Simulation summary

## InGaS3 (P61, No. 169), -2% (0001) biaxial strain
PBEsol results
calculated direct gap Eg,dir: 2.030 eV
experimental value: unstrained InGaS3 (P61): band gap 2.73 eV (imaging spectroscopic ellipsometry)